monoclinic CdZn2HgSeTe3 (Cm, No. 8), (001) plane strained biaxially by +1%
functional: PET-OMAD-S+D3(BJ) (machine-learned potential)
atomic volume: 28.7 A^3/atom

TiNi2P2 (P-3m1)
functional: mBEEF
atomic volume: 13.1 A^3/atom

tetragonal LuNbO4 (lutetium niobate) (I41/amd, No. 141), at 6 GPa
functional: r2SCAN+SOC
atomic volume: 13.5 A^3/atom

Zn6TiO8 (Fm-3m)
functional: rigid-ion Morse (force field)
atomic volume: 9.9 A^3/atom

Pb5SnSe3Te3 (P3m1)
functional: GFN1-xTB (tight binding)
atomic volume: 27.2 A^3/atom

orthorhombic MoPt2 (Immm, No. 71), -1.5% uniaxial strain parallel to [100]
functional: BEEF-vdW
atomic volume: 15.5 A^3/atom
measured: unstrained MoPt2 (Immm): volume = 15.06 Å³/atom (diffraction)

TaGe2 (P6222), at 10 GPa
functional: rVV10
atomic volume: 15.8 A^3/atom
measured: TaGe2 (P6222) at ambient pressure: volume = 15.79 Å³/atom (diffraction)

hexagonal Sc4AlGaN2 (P-6m2, No. 187)
functional: optB86b-vdW
atomic volume: 15.8 A^3/atom

Sr4GeTeI2 (P2/m)
functional: r2SCAN
atomic volume: 38.9 A^3/atom

trigonal CdHg5Te6 (P3m1, No. 156)
functional: HSE06
atomic volume: 35.3 A^3/atom

orthorhombic MoAlO4 (Cmmm, No. 65)
functional: LDA
atomic volume: 9.6 A^3/atom

rhombohedral In5N2PAs2 (R3m, No. 160), (0001) plane strained biaxially by +2.4%
functional: PBEsol
atomic volume: 22.8 A^3/atom

triclinic Ag2InGaSSe3 (P1, No. 1)
functional: PBEsol
atomic volume: 24.8 A^3/atom

anti-CdI2-type Ti2O (P-3m1), +1% uniaxial strain along [1-100]
functional: HISS
atomic volume: 11.8 A^3/atom

monoclinic V4Ni (C2/m, No. 12), (001) plane strained biaxially by +3%
functional: r2SCAN+rVV10
atomic volume: 12.9 A^3/atom

tetragonal Pt5CdP (P4/mmm, No. 123)
functional: r2SCAN
atomic volume: 15.7 A^3/atom

tetragonal LaPtSi (I41md, No. 109)
functional: WC
atomic volume: 21.9 A^3/atom

SnGeSSe (R3m), at 1.5 GPa
functional: MACE-MPA-0 (machine-learned potential)
atomic volume: 23.2 A^3/atom

monoclinic W2SnSe5Te (Cm, No. 8)
functional: r2SCAN+rVV10
atomic volume: 23.8 A^3/atom

LaMoN3 (P21/m)
functional: PBEsol
atomic volume: 16.5 A^3/atom

tetragonal Pb3ZnSe4 (P4/mmm, No. 123)
functional: MS-B86bl
atomic volume: 27.6 A^3/atom

Mo2CoB2 (Immm)
functional: r2SCAN+SOC
atomic volume: 10.1 A^3/atom

monoclinic Sr4HfPbO8 (P2/m, No. 10)
functional: LDA
atomic volume: 14.7 A^3/atom

tetragonal Ir3Pt (P4/mmm, No. 123)
functional: HISS
atomic volume: 14.1 A^3/atom